Cs2NaVS4 (No. 11)
functional: r²SCAN+rVV10
mean Cs Bader volume: 38.3 Å3
mean Na Bader volume: 9.4 Å3
mean V Bader volume: 9.7 Å3
mean S Bader volume: 36.2 Å3

RbVO2(IO3)2 (No. 2)
functional: r²SCAN shifted to the HSE06 gap
direct optical absorption onset E_onset at 1 μm⁻¹: 4.34 eV
theoretical absorption onset energy minus bandgap: 0.09 eV
direct optical absorption onset E_onset at 10 μm⁻¹: 4.73 eV
direct-transition absorption coefficient α(589 nm): 0.00 per μm
ideal solar conversion efficiency of a 0.5 micron thick PV cell without phonon-assisted absorption: 0.0 %

MgNi4Sn6 (I-42m), 119Sn Mössbauer spectrum
functional: r2SCAN
mean isomer shift δ with respect to CaSnO3 or SnO2: 2.03 mm/s

HoWO4Br (No. 2)
functional: r2SCAN
n(Br 4p) per atom summed over filled states: 5.5
band center ε_4p − E_VBM of occupied Br states: -1.29 eV

K2ZrTe3O12 (R-3m)
functional: r2SCAN
average partial charge on potassium by Bader partitioning: 0.93 e
average partial charge on zirconium by Bader partitioning: 2.74 e
average partial charge on tellurium by Bader partitioning: 3.52 e
average partial charge on oxygen by Bader partitioning: -1.26 e

La2HfO5 (No. 63)
functional: r2SCAN
magnitude of e²qQ/h at the Hf site: 1584 MHz
highest zero-field quadrupole resonance frequency of the Hf nuclei: 307 MHz

Ca3MgSi2O8 (tricalcium magnesium disilicate) (No. 15)
functional: r2SCAN
conduction-band effective mass: 0.51 m0

orthorhombic perovskite TbRhO3
functional: r2SCAN
average partial charge on terbium by Bader partitioning: 2.20 e
average partial charge on rhodium by Bader partitioning: 1.30 e
average partial charge on oxygen by Bader partitioning: -1.17 e

SmYS2Br2 (No. 25)
functional: r²SCAN+rVV10
effective hole mass for density of states calculations: 1.6 m0
effective density of states in the valence band at 300 K: 5.2e+19 cm^-3
energy spacing of the two uppermost valence bands: 0.07 eV

YMg10Ag2 (No. 69)
functional: r2SCAN
intensity reflection coefficient at 450 nm: 75 %
intensity reflection coefficient at 550 nm: 71 %
intensity reflection coefficient at 633 nm: 69 %
intensity reflection coefficient at 650 nm: 69 %

C8H20AlNO (P-1)
functional: r²SCAN+rVV10 shifted to the HSE06 gap
refractive index extrapolated to infinite wavelength: 1.57
optical dielectric constant: 2.46
n at 589 nm: 1.58
Δn(λ → ∞): 0.024
birefringence at a wavelength of 589 nm: 0.025
Abbe number (νd): 62

perovskite lanthanum tungsten nitride
functional: r2SCAN
∂Eg/∂p: -28.2 meV/GPa
theoretical volume deformation potential of the band gap aV: 5.04 eV
theoretical dE_g^dir/d ln V: 4.28 eV
inverse volume compressibility: 179 GPa

CaNiGa3 (I4mm)
functional: r2SCAN
closest Ni–Ga contact distance: 2.33 Å
closest Ca–Ga contact distance: 3.11 Å

Mg2PtCu (No. 123)
functional: r2SCAN
D(EF) with spin-orbit interaction: 0.34 per eV per atom
atomization energy per atom with SOC: 3.59 eV atom⁻¹

NaAlTi3O8 (No. 8)
functional: r²SCAN + spin-orbit coupling
SOC-induced valence-band spin splitting: 3 meV
SOC-induced conduction-band spin splitting: 2 meV

HgGaAlSe2S2 (C2)
functional: r²SCAN+rVV10
closest Al–S contact distance: 2.26 Å
closest Ga–S contact distance: 2.29 Å
closest Al–Se contact distance: 2.40 Å
closest Hg–S contact distance: 2.58 Å

LaMn2GeP (I4mm)
functional: r2SCAN
average partial charge on lanthanum by Bader partitioning: 1.47 e
average partial charge on manganese by Bader partitioning: 0.55 e
average partial charge on germanium by Bader partitioning: -1.14 e
average partial charge on phosphorus by Bader partitioning: -1.44 e

Mg2Ru12P7 (P-6)
functional: r2SCAN
plasma frequency ωp: 0.99 eV
rms band velocity at the Fermi level: 1.14 ×10⁵ m/s
ρλ: 61.2 ×10⁻¹⁶ Ω m²
minimum plasma frequency: 0.87 eV
ωp,max: 1.20 eV
product of resistivity and electron mean free path along the most favourable axis: 40.7 ×10⁻¹⁶ Ω m²

Bi2TeSe2 (No. 160)
functional: HSE06
theoretical minimum direct band gap: 0.80 eV
theoretical energy gap including spin-orbit interaction: 0.00 eV
experiment: Bi2TeSe2 (alloy, R-3m): band gap 0.25 eV (ARPES at 10-80 K)

RbTaBr6 (No. 216)
functional: HSE06
theoretical electronic band gap: 2.76 eV

Li5FeO4 (Pbca)
functional: r²SCAN+U
n(Fe 3d) per atom summed over filled states: 5.8
band center ε_3d − E_VBM of occupied Fe states: -4.81 eV
n(O 2p) per atom summed over filled states: 5.4
band center ε_2p − E_VBM of occupied O states: -1.95 eV

CaZrSb2 (No. 160)
functional: r²SCAN+rVV10
interband contribution to ε2 at 0.5 eV: 9.1
interband contribution to ε2 at 0.75 eV: 11
interband contribution to ε2 at 1 eV: 25
interband contribution to ε2 at 1.25 eV: 22
interband contribution to ε2 at 1.5 eV: 12
interband contribution to ε2 at 2 eV: 7.4

MnIr4Al5 (No. 123)
functional: r2SCAN
Fermi-level density of states: 0.18 per eV per atom

BaSm2Se4 (No. 62)
functional: r²SCAN+rVV10
n(Ba 5p) per atom summed over filled states: 6.0
band center ε_5p − E_VBM of occupied Ba states: -12.50 eV
n(Sm 5d) per atom summed over filled states: 1.8
n(Se 4p) per atom summed over filled states: 4.9
band center ε_4p − E_VBM of occupied Se states: -1.76 eV